| Crystal | Space group | Case | Functional | Result | lab value |
|---|---|---|---|---|---|
| tetragonal W$_2$VTa | P4/mmm | fixed TaNbW$_2$ cell | PBEsol | electronic density of states near the Fermi level (within about 0.2 eV) 0.850 states/eV per atom; mean Fermi speed 5.350 10⁵ m/s; ħω_p (directional average) 7.295 eV; unscreened plasma energy in the basal plane 7.276 eV; unscreened plasma frequency along c 7.331 eV; mean ρ$_0$ × λ over crystal directions 6.164 10⁻¹⁶ Ω m² | - |
| cubic SrS | Fm$\bar{3}$m | fixed CaS cell | PBEsol | harmonic mean of the directional hole effective masses 0.447 m_0 | - |
| trigonal Al$_2$BAs$_3$ | P3m1 | - | SCAN | calculated E$_g$ (direct) 0.667 eV | - |
| trigonal NiIrRu$_2$ | P3m1 | - | PBEsol | ΔE$_f$ 0.03 eV per atom | - |
| cubic MgO | Fm$\bar{3}$m | +2% biaxial strain parallel to (110) | r²SCAN+rVV10 | V/N 9.5 A^3/atom | unstrained MgO (Fm-3m): volume = 9.28 Å³/atom (77 K, diffraction) |
| Al2NP | R3m | -1.6% biaxial strain in the (0001) plane | PBE+D3(BJ) | V/N 14.5 A^3/atom | - |
| scheelite-type HfSiO$_4$ | - | - | PBEsol | c$_{33}$ 369.1 GPa; c$_{44}$ 101.6 GPa; Poisson's ratio from the Hill-averaged bulk and shear moduli 0.299; aggregate compressional wave velocity V$_P$ 7.297 km s⁻¹; polycrystalline shear wave velocity 3.906 km s⁻¹; Debye characteristic temperature from elastic data 611.3 K | - |
| Al2PSb | P-4m2 | -1.2% uniaxial strain along [110] | PBE0 | calculated E$_g$ (direct) 1.859 eV | - |